Compound  Symmetry  System  Functional  Remark  Result  lab value
Li2K2SeTe  P4mm, No. 99  -  hybrid DFT (HSE06)  -  theoretical maximum gap around the Fermi energy 3.239 eV; theoretical HOMO-LUMO energy gap ΔE_HL 3.239 eV  -
Zn2Cd2S3Te  R3m, No. 160  (11-20) face, 4.0 Å slab  WC  doubtful: it includes the strain energy of another functional's geometry  E_surf 0.28 J m⁻²  -
CaZrV2O8  I-4m2  (100) surface, 3.5 Å film  HISS+SOC  doubtful: it includes the strain energy of another functional's geometry  E_surf 0.66 J m⁻²  -
Cs2PoI6  Fm-3m, No. 225  (111) face, 20.3 Å slab  GAM  -  EA 4.12 eV  -
CsO3Cl  R3m  (11-20) surface, 12.7 Å film  DFT (r2SCAN)  -  average nearest-neighbor distance 1.824 Å; height difference between the highest and lowest nuclei in the film 11.82 Å; closest atom–atom distance 1.483 Å  -
GaCoRuZr  F-43m, No. 216  point defect Zr_Ga^×, cell size N_atoms = 32  DFT (r2SCAN)  -  avg. 1NN radial relaxation around the defect (+ outward, − inward) -0.003 Å; largest atomic shift in the host crystal 0.069 Å  -
Co7Ta6 mu phase  -  point defect Ni_Co (6-fold site), 1 out of 28  hybrid DFT (HSE06)  -  near-Fermi-level density of states (DOS, window half-width ≈ 0.4 eV) 0.565 states/eV per atom  -
Sc2Hf3NbN6  C2/m  S substituting for N (site 1 of 2), 1 in 18  MS-B86bl  -  near-Fermi-level density of states (DOS, window half-width ≈ 0.4 eV) 0.241 states/eV per atom  -
IrKCs2F6  Fm-3m, No. 225  (110) face, 12.8 Å slab  BLYP  -  EA 1.75 eV  -
BiB2O4F  P32, No. 145  point defect In_B (next to 1 F and 3 O), 1 out of 6  WC  -  theoretical maximum gap around the Fermi energy 3.244 eV; theoretical HOMO-LUMO energy gap ΔE_HL 3.244 eV  undoped BiB2O4F (P32): band gap = 4.43 eV (powder, 295 K, UV-Vis diffuse reflectance)
3R-copper(I) aluminate  -  point defect Se_Al, 1 out of 7  AM05  -  net spin magnetic moment per cell 1 μ_B; largest local spin magnetic moment μ_spin 0.502 μ_B  -
WTiB2  Amm2, No. 38  (110) face, 4.4 Å slab  MS-B86bl  -  near-Fermi-level density of states (DOS, window half-width ≈ 0.2 eV) 0.637 states/eV per atom  -
PtCaGe  Imm2, No. 44  (100) face, 10.8 Å slab  DFT (LDA)  doubtful: it includes the strain energy of another functional's geometry  E_surf 1.28 J m⁻²  -
BiRhS  P213, No. 198  -  hybrid DFT (HSE06)  -  strong optical absorption onset E_onset at 10 μm⁻¹ 1.573 eV; reflectance at 589 nm 50.45 %; n at 589 nm 4.611; imaginary refractive index (589 nm) 2.395; n at 193 nm 1.385; imaginary refractive index (193 nm) 2.181  -
orthorhombic SnPd2  -  (010) face, 6.5 Å slab  BLYP  doubtful  near-Fermi-level density of states (DOS, window half-width ≈ 0.2 eV) 0.604 states/eV per atom  -
Sr2Au3AgAl4  P2  -  DFT (r2SCAN)  -  unit-cell parameter a 6.336 Å; b-axis lattice constant 10.64 Å; lattice constant c 10.01 Å  -
Ca3Ni7Si2  R-3m  -  DFT-PBEsol  -  frequency of the lowest Γ-point optical mode (negative values denote imaginary frequencies) 118.6 1/cm  -
Si6CGe5  P1, No. 1  point defect V_Si^× (site 2 of 3), 36-atom simulation cell, with respect to the elemental phases  DFT-PBEsol  -  ΔE_f 2.44 eV  -
Zn2Mg3Sr4  C2/m, No. 12  (110) face, 12.8 Å slab  DFT-PBEsol  -  workfunction 2.64 eV  -
SnH2F2  P21, No. 4  point defect In_Sn, 1 out of 6  optPBE-vdW  doubtful: differences from other cells or methods may come from unequal k-meshes, smearings or other settings  largest local spin magnetic moment μ_spin 0.417 μ_B  -
FeN2  Pnnm  -  DFT-PBEsol  -  bulk elastic modulus 321 GPa  bulk modulus = 344 GPa (powder X-ray diffraction in a diamond anvil cell)
ordered Ga0.75Al0.25Sb  Pm, No. 6  point defect V_Sb^× (site 2 of 4), 32-atom simulation cell, with respect to the elemental phases  DFT (r2SCAN)  -  ΔE_f 3.33 eV  -
Ni3Ge  I4/mmm  (100) surface, 3.6 Å film  hybrid DFT (HSE06)  doubtful  near-Fermi-level density of states (DOS, window half-width ≈ 0.2 eV) 0.591 states/eV per atom  -
CaIr2GaSi  -  (100) film, about 8 Å thick (on the ordered crystal's own axes), with Sr for the outermost Ca  DFT (r2SCAN)  doubtful  near-Fermi-level density of states (DOS, window half-width ≈ 0.2 eV) 0.411 states/eV per atom  -
Fe8NbY3  Cm, No. 8  point defect V_Y^× (next to 12 Fe, 3 Nb and 1 Y), 36-atom simulation cell, with respect to the elemental phases  PET-OMat-S (machine-learned potential)  -  ΔE_f 2.11 eV  -
ordered Cd0.8Hg0.2O  I4/m, No. 87  (001) face, 9.4 Å slab  DFT (r2SCAN)  doubtful: the average over energy may be far from the value at the Fermi level itself, and can even change the other way  near-Fermi-level density of states (DOS, window half-width ≈ 0.2 eV) 0.274 states/eV per atom  -
Pd3Zr2Te10  P-1, No. 2  point defect V_Te^× (site 1 of 5), 30-atom simulation cell, with respect to the elemental phases  MACE-MPA-0 (machine-learned potential)  doubtful: it includes the strain energy of another functional's geometry  ΔE_f 1.33 eV  -
B1 scandium monosulphide  -  point defect C_S, 1 out of 16  MACE-MPA-0 (machine-learned potential)  -  substitution energy E_sub 1.60 eV  -
ZnAuNb4C2  P-6m2, No. 187  point defect C_Zn^×, 32-atom simulation cell, with respect to the elemental phases  r2SCAN+SOC  doubtful: it includes the strain energy of another functional's geometry  ΔE_f 3.03 eV  -
SnPb2SSe2  P-3m1, No. 164  -  DFT-PBEsol  -  bulk elastic modulus 56 GPa  -
GaRu4Ti5  P4/mmm, No. 123  point defect Al_Ga, 1 out of 4  PBEsol+DMFT  -  maximum PM-phase persistent d-shell moment 0.133 μ_B; largest instantaneous d-electron local moment 1.612 μ_B  -
ordered Hf0.2Ti0.8N  I4/mmm, No. 139  (110) face, 8.6 Å slab  TM  -  near-Fermi-level density of states (DOS, window half-width ≈ 0.2 eV) 0.483 states/eV per atom  -